Within DFT-PBE, shandite-type Ni3Sn2S2 (R-3m) is found to have a DOS within ~0.2 eV of EF of 0.501 states/eV per atom. BaSrZrTiO6 (F-43m) (-1% biaxial strain in the (001) plane) was studied in MACE-MPA-0 (machine-learned potential), where its ΔE vs. the undeformed cell equals 2.834 meV atom⁻¹ and its direction-averaged in-plane stress σip (positive for tension) equals -3.362 GPa. Within DFT-PBEsol, TaNbO5 (Pmn2_1) (+1.5% biaxial strain in the (001) plane) is found to have a ΔE vs. the undeformed cell of 5.098 meV atom⁻¹ and a direction-averaged in-plane stress σip (positive for tension) of 4.054 GPa. Within MACE-MPA-0 (machine-learned potential), LaSc2AlO6 (R32) is found to have an average volume per atom of 12.7 Å^3/atom. Within PET-OMat-S (machine-learned potential), GeSi2 (Cm) (-0.75% biaxial strain in the (001) plane) is found to have a ΔE vs. the undeformed cell of 1.198 meV atom⁻¹ and a direction-averaged in-plane stress σip (positive for tension) of -1.182 GPa. Within r²SCAN+D3(BJ), Sn2SSe3 (P-3m1) (at 1.5 GPa) is found to have a CBM effective mass of 0.31 m_e. Within DFT-PBEsol, MgPbO2 (P4mm) (remark: doubtful: it includes the strain energy of another functional's geometry) is found to have a formation energy from the elements of -1.70 eV per atom. ZnGeSi2N4 (I-4) (-2% uniaxial strain along [001]) was studied in DFT-PBEsol, where its mean ε_trans equals 0.764 %. NbV3O8 (Cmmm) was studied in DFT-PBE, where its a equals 6.553 Å, its b equals 6.589 Å, its unit-cell parameter c equals 5.839 Å, its mass density equals 4.923 g/cm³ and its average nearest-neighbour interatomic distance equals 1.952 Å. L12 PaIr3 (+2.4% biaxial strain in the (001) plane) was studied in r²SCAN+SOC, where its average volume per atom equals 17.2 Å^3/atom. As measured, unstrained PaIr3 (Pm-3m) has a volume of 16.57 Å³/atom (diffraction). Within DFT-PBEsol, Co2PtPd (Pmmm) (-1.5% biaxial strain in the (001) plane) is found to have a distance from palladium to the furthest atom in its first coordination sphere of 2.669 Å and a strain along the (001) plane normal of 1.081 %. In2GaAlN4 (P3m1) (+0.8% biaxial strain in the (0001) plane) was studied in MACE-MPA-0 (machine-learned potential), where its average volume per atom equals 13.7 Å^3/atom. CsRbGeI6 (F-43m) was studied in DFT-PBE, where its formation energy from the elements equals -0.92 eV per atom. Sr2TiNbO6 (P4/mmm) (-2.4% biaxial strain in the (110) plane) was studied in DFT-PBEsol, where its average volume per atom equals 12.1 Å^3/atom. PtPdSi2 (Pmn2_1) (+3% uniaxial strain along [010]) was studied in PET-MAD-S 1.6 (machine-learned potential), where its average volume per atom equals 15.0 Å^3/atom. Rb2Se3 (Cmc2_1) (-2.25% uniaxial strain along [010], other dimensions held) was studied in RPBE, where its CBM effective mass equals 0.47 m_e. Within rev-vdW-DF2, Ge2BiSb3Te8 (Pm) is found to have a formation energy from the elements of -0.12 eV per atom. HfCrC (Pnma) was studied in DFT-PBEsol, where its average volume per atom equals 12.8 Å^3/atom. Pt3NiGeSi3 (Pm) (at 5 GPa) was studied in LDA+SOC, where its DOS within ~0.2 eV of EF equals 0.276 states/eV per atom. TiMoCo6 (P-6m2) was studied in EAM (force field), where its C11 equals 159.4 GPa, its C12 equals 211.8 GPa, its C13 equals 97.23 GPa, its C33 equals 278.6 GPa and its C44 equals 41.87 GPa. Within DFT-PBEsol, lithium antimonide (P4/mmm) is found to have an average volume per atom of 17.9 Å^3/atom. In the lab, Li3Sb (Fm-3m) shows a volume of 17.75 Å³/atom (diffraction). TiV2NbO8 (C2/m) was studied in DFT-PBE, where its polycrystalline longitudinal sound velocity equals 8.417 km/s, its polycrystalline transverse sound velocity equals 4.540 km/s and its elastic Debye temperature θD equals 683.3 K. monoclinic HfO2 (P21/c) (+1.2% biaxial strain in the (001) plane) was studied in DFT-PBEsol, where its ΔE vs. the undeformed cell equals 4.177 meV atom⁻¹ and its direction-averaged in-plane stress σip (positive for tension) equals 5.118 GPa. Within GFN1-xTB (tight binding), SiGe3 (P-6m2) (-1% uniaxial strain along [1-100]) is found to have an average volume per atom of 23.6 Å^3/atom. lanthanum monotelluride (Fm-3m) (on the lattice of LaSe) was studied in DFT-r2SCAN, where its DOS within ~0.2 eV of EF equals 0.543 states/eV per atom, its average vF equals 7.979 10⁵ m/s, its shear modulus (VRH average) equals 30.34 GPa, its Young's modulus E in the Hill approximation equals 84.09 GPa, its C11 equals 311.3 GPa and its C12 equals 28.55 GPa. Within DFT-PBE, Cu2ScAlO4 (C2/m) is found to have a CBM effective mass of 0.63 m_e. Cs2Mn2Pb2O7 (P-3m1) was studied in PBE+U, where its a equals 6.066 Å and its unit-cell parameter c equals 8.784 Å. Within SevenNet-0 (machine-learned potential), Mg2CdZnO4 (P3m1) (P3m1 order with 40% unlike pairs) is found to have a total energy with respect to the P3m1 configuration with 20% unlike-atom pairs of 0.844 meV atom⁻¹. Within EAM (force field), Fe3AuNi8 (Pmmm) is found to have an average volume per atom of 11.6 Å^3/atom. Within DFT-PBE, PdAg3Cu2Sn2 (Pm) is found to have a formation energy from the elements of -0.06 eV per atom. KBiO2 (R-3m) (at 5 GPa) was studied in DFT-PBE, where its relative volume variation equals -6.223 %. rutile SnO2 (P42/mnm) was studied in DFT-PBE, where its harmonic mean of the directional hole effective masses equals 1.467 m_e, its shear modulus (VRH average) equals 84.01 GPa, its Young's modulus E in the Hill approximation equals 216.6 GPa, its C11 equals 208.8 GPa and its C12 equals 139.8 GPa. When it is measured, the shear modulus is 101.8 GPa (single crystal, average of measured elastic constants), the Young's modulus is 263 GPa (298 K), the C11 is 261.7 GPa (single crystal) and the C12 is 177.2 GPa (single crystal).